DFT results

compound; symmetry; case; method; remark; result; lab value
CaGa₂C₂; P2/m, No. 10; (110) surface plane, 10.2 Å thick layer; PBEsol; -; density of states within about 0.2 eV of the Fermi level 0.236 states/eV per atom; -
bismuth oxyselenide; Fmmm, No. 69; -; MACE-MPA-0 (machine-learned potential); -; volume 19.1 Å³ per atom; Bi2O2Se (I4/mmm): volume 18.49 Å³/atom (diffraction)
chalcopyrite lithium indium ditelluride; -; neutral Te-on-In antisite, 32-atom supercell; r2SCAN+D3(BJ)-ATM; doubtful: the moment doesn't fit the electron count, so bands are partly filled on this k-mesh; "net spin moment of the cell 0.778 μB; largest spin moment on one atom 0.309 μB"; -
Mn₃Pt; P6₃/mmc, No. 194; (0001) surface plane, 6.0 Å thick layer; PET-OMat-S (machine-learned potential); -; surface energy 2.22 J/m²; -
TiNiSi₂; Pmn2₁, No. 31; (100) surface plane, 3.8 Å thick layer; revPBE; doubtful: it includes the strain energy of another functional's geometry; surface energy 1.28 J/m²; -
ScAlSb2; R3m; (11-20) surface, 6.7 Å film; SCAN; doubtful: the cell's symmetry or starting geometry may have kept it from a lower structure; electron affinity 4.41 eV; -
ordered W₀.₅Mo₀.₅Te₂; Pmn2₁, No. 31; -; r²SCAN; -; density of states within about 0.4 eV of the Fermi level 0.282 states/eV per atom; -
Ta₂CS; R-3m, No. 166; (11-20) surface plane, 8.1 Å thick layer; PBE; -; density of states within about 0.2 eV of the Fermi level 0.474 states/eV per atom; -
MoSSe; P-3m1, No. 164; atomically thin sheet, 2 layers thick; r2SCAN+rVV10; -; electron affinity 3.80 eV; -
TaWMo2; Cmm2; (010) surface, 4.6 Å film; PBE; -; density of states within about 0.2 eV of the Fermi level 1.030 states/eV per atom; -
SnGe5; P3m1; neutral Sn-on-Ge antisite (site 2 of 5), 24-atom cell; LDA; -; density of states within about 0.4 eV of the Fermi level 0.069 states/eV per atom; -
rock-salt MgS; Fm-3m; -; PBE+D3(BJ); -; volume 17.5 Å³ per atom; volume 17.61 Å³/atom (diffraction)
Si2CGe; Pmn21; (100) surface, 5.1 Å film; PBEsol; -; work function 4.87 eV; -
Mn₂CoNi; P4/mmm, No. 123; (110) surface plane, 4.0 Å thick layer; PW91; -; calculated band gap 0.00 eV; -
SnP3; R-3m; neutral Sn-on-P antisite, 32-atom cell; PBE; -; "mean outward shift of the defect site's first shell of neighbours 0.180 Å; largest shift of a host atom 0.182 Å"; -
Bi₃Sb; Fm-3m, No. 225; -; PBEsol; doubtful: the cell and its end members may not have kept one structure; energy of mixing from Sb and Bi in the Im-3m structure 3.644 meV/atom; -
KLaTiO4; P4/nmm; (100) surface, 9.5 Å film; r²SCAN; -; "mean distance to the nearest neighbour 2.105 Å; distance between the film's outermost nuclei 8.007 Å; shortest distance between two atoms 1.710 Å"; -
rutile MgF2; P42/mnm; (100) surface, 11.7 Å film; SevenNet-0 (machine-learned potential); -; surface energy 0.67 J/m²; -
WMoSeTe₃; P3m1, No. 156; neutral O at an interstitial site, 24-site supercell, all Δμ = 0 relative to the elemental phases; LDA; doubtful: it includes the strain energy of another functional's geometry; formation energy 0.18 eV; -
Mg2Cd2HgS5; R3m; -; PBE+D3; doubtful: it includes the strain energy of another functional's geometry; formation energy -0.98 eV per atom; -
ordered AlAs₀.₂₅P₀.₇₅; P-43m, No. 215; -; PBEsol; -; "Vickers hardness (empirical estimate) 6.663 GPa; longitudinal speed of sound in a polycrystal 7.221 km/s; transverse speed of sound in a polycrystal 4.026 km/s; elastic Debye temperature 483.5 K"; -
LaSn₂Pb; P4/mmm, No. 123; -; PBE; -; "density of states within about 0.4 eV of the Fermi level 0.604 states/eV per atom; highest zone-centre vibration of the computed cell 129.5 cm⁻¹; Drude plasma energy (mean over directions) 6.446 eV; Drude plasma energy (in the basal plane) 6.488 eV; Drude plasma energy (along c) 6.360 eV; resistivity times mean free path, ρλ (mean over directions) 10.74 10⁻¹⁶ Ω m²"; -
Al2O3; Pnnm; -; PBE; -; formation energy -2.94 eV per atom; Al2O3 (phase not stated): formation enthalpy -1677 kJ/mol (298 K)
Ga2AlSbAs2; P3m1; -; PBEsol; -; "lattice constant a 4.114 Å; lattice constant c 10.10 Å; density 4.913 g/cm³; mean distance to the nearest neighbour 2.482 Å; shortest distance between two atoms 2.442 Å"; -
CaZnCu₄; Cmmm, No. 65; -; PBEsol; -; density of states within about 0.4 eV of the Fermi level 0.412 states/eV per atom; -
Fe₄Co; I4/m, No. 87; neutral missing Co atom, 25-atom supercell; PBE; -; "density of states within about 0.4 eV of the Fermi level 0.776 states/eV per atom; spin polarisation near the Fermi level -13.55 %; net spin moment of the cell 57.37 μB; largest spin moment on one atom 2.634 μB"; -
WMoSe₃Te; Pmc2₁, No. 26; atomically thin sheet, 1L; HSE06@PBE; doubtful; ionization potential 5.38 eV; -
GaAlNP; P3m1, No. 156; As dopant on a P site (next to 1 Al and 3 Ga), -1% biaxial strain in the (0001) plane (indexed on the ordered cell), 1 in 8; SevenNet-0 (machine-learned potential); -; substitution energy 0.41 eV; -
LiAgTa₂O₆; R32, No. 155; -; PBEsol; -; "transverse speed of sound in a polycrystal 2.945 km/s; elastic Debye temperature 435.7 K"; -
TiMoGe2Si2; F222; -; SevenNet-0 (machine-learned potential); -; formation energy -0.43 eV per atom; -
orthorhombic germanium(II) sulfide; Pnma, No. 62; -; HSE06@PBE; -; calculated band gap 1.70 eV; band gap 1.74 eV (orthorhombic, 4.2 K)
ScTiN2; Pmmn; (010) surface, 6.6 Å film; PBE; -; surface energy 1.16 J/m²; -